Task: estimate the DFT-r2SCAN result for monoclinic Ni3RhSi4 (Pm).
Answer: density 6.53 g/cm³, energy above competing phases 2 meV/atom, cohesive energy 5.31 eV/atom and states at Fermi level 0.24 per eV per atom

Measurements on Fe3Si (DO3 ordered, Fm-3m) find an ordered moment of 1.35 μB (for Fe, polarized neutron diffraction). Measurements on Fe3Si (Fm-3m) find a saturation magnetisation of 1.24 T.
Q: What does DFT-r2SCAN give for Fe3Si (I-42m)?
A: The largest atomic moment is 2.73 μB, the magnetisation is 1.77 T, the size of the spin polarisation at Fermi level is 56 % and the lead of parallel spins over the best other order is 110 meV per magnetic atom.